Crystal  Space group  Case  observed  Functional  Remark  Result
wurtzite cadmium sulfide  P6₃mc  -  C33 = 93.8 GPa (hexagonal, class 6mm), C44 = 15.04 GPa (wurtzite), Poisson's ratio = 0.38, longitudinal speed of sound = 4500 m/s (hexagonal, point group 6mm, single crystal, extensional mode), transverse speed of sound = 1.84 km/s (wurtzite), Debye temperature = 215 K (from elastic constants, low-temperature limit, T = 0)  LDA  -  C33 101.7 GPa; C44 15.47 GPa; Voigt-Reuss-Hill Poisson ratio ν_VRH 0.372; polycrystalline longitudinal sound velocity 4.238 km s⁻¹; isotropic aggregate VS 1.913 km s⁻¹; elastic Debye temperature θD 221.4 K
TaO  Pm-3m  -  TaO (Fm-3m): volume = 10.81 Å³/atom (diffraction)  MACE-MPA-0 (machine-learned potential)  -  atomic volume 12.8 Å3/atom
Nb2Mo2CN3  P2/m  -  -  PBEsol  -  atomic volume 10.2 Å3/atom
ordered Si₀.₅Ge₀.₅  Pmna  -  Si0.5Ge0.5 (diamond-type random alloy, Fd-3m): highest zone-centre phonon = 490 cm⁻¹ (film, 300 K, Raman scattering)  PET-MAD-S 1.6 (machine-learned potential)  without LO-TO splitting  highest Γ-point phonon frequency 486 cm-1
4H-germanium  -  at p = 8 GPa  -  CHGNet 0.3.0 (machine-learned potential)  -  enthalpy referenced to the diamond-type (A4) structure -4.660 meV per atom
ordered Ge₀.₅Si₂.₅N₄  Pm  +1.6% uniaxial strain parallel to [100]  -  GFN1-xTB (tight binding)  -  atomic volume 11.6 Å3/atom
MgZrO₃ (magnesium zirconate)  P4mm  -  -  LDA  doubtful: it relaxed to a cell whose proportions differ from the given one's by over 8%  atomic volume 13.5 Å3/atom
BiCoO3  R3c  +1% biaxial strain in the (0001) plane  -  PBEsol  -  lattice strain Δd/d0 of the (0001) planes -1.069 %
Pd (palladium)  Fm3̄m  -  bulk modulus = 180.8 GPa (300 K)  PBEsol  -  bulk modulus K 205 GPa
cubic zirconia  -  -  ZrO2 (monoclinic, P21/c): smallest direct gap = 5.3 eV (electron energy loss spectroscopy)  GW (G0W0@LDA)  -  calculated minimum vertical band gap 5.358 eV
TaO2Cl  P4/mmm  -  -  LDA  -  calculated minimum vertical band gap 2.123 eV
Zn₄SSe₂Te  Pmm2  -  -  PBEsol  without LO-TO splitting  highest Γ-point phonon frequency 288 cm-1
nevskite (bismuth monoselenide)  -  -4.5% (0001) biaxial strain  -  PBE+D3(BJ)  -  lattice strain Δd/d0 of the (0001) planes 5.813 %
Na₆SiWO₈  P2  -1% (100) biaxial strain  -  r2SCAN  -  average electron effective mass 3.46 m_0
Pb2Si  Imm2  at 4 GPa  -  LDA  -  atomic volume 28.4 Å3/atom
Hf2ZrTiN4  Pmm2  +2% biaxial strain in the (001) plane  -  PBE  -  density of electronic states g(E) within roughly 0.2 eV on either side of the Fermi level 0.377 states/eV per atom; strain energy 13.68 meV per atom; average of the two in-plane principal stresses (tension taken as positive) 9.582 GPa
In₂Al₂PAs₃  Pmm2  -  -  HSE06  -  calculated bandgap energy 1.62 eV
Mn₂FeSSe₂  P3m1  -  -  LDA  -  net magnetization 1.54 μ_B/atom
211 MAX phase vanadium aluminum carbide  -  +3% uniaxial strain parallel to [0001]  -  LDA  -  density of electronic states g(E) within roughly 0.2 eV on either side of the Fermi level 0.556 states/eV per atom; strain energy 9.320 meV per atom; σ_uniaxial (tensile > 0) 8.523 GPa
In2TeO  R-3m  -  -  SevenNet-0 (machine-learned potential)  without LO-TO splitting  highest Γ-point phonon frequency 143 cm-1
CdCl2-type nickel chloride  -  -3% (0001) biaxial strain  unstrained NiCl2 (R-3m): volume = 20.31 Å³/atom (diffraction)  PBE+D3(BJ)  -  atomic volume 18.8 Å3/atom
In₂TaNbO₈  I4̄m2  -  -  LDA  doubtful  orientationally averaged effective hole mass (harmonic average) 0.894 m_0
Cd4S3Se  P-43m  -2% uniaxial strain along [110]  -  PBE  -  calculated density 4.838 g cm⁻³; mean NN distance 2.581 Å; minimum first-shell distance around Cd 2.570 Å; longest Cd bond length in the first coordination shell 2.657 Å; avg. transverse strain εT 0.687 %
BaSrTi₂O₆ (BST50)  P4/mmm  +2.4% uniaxial strain parallel to [100]  -  PBEsol  -  orientationally averaged effective hole mass (harmonic average) 1.152 m_0; strain energy 6.176 meV per atom; σ_uniaxial (tensile > 0) 6.694 GPa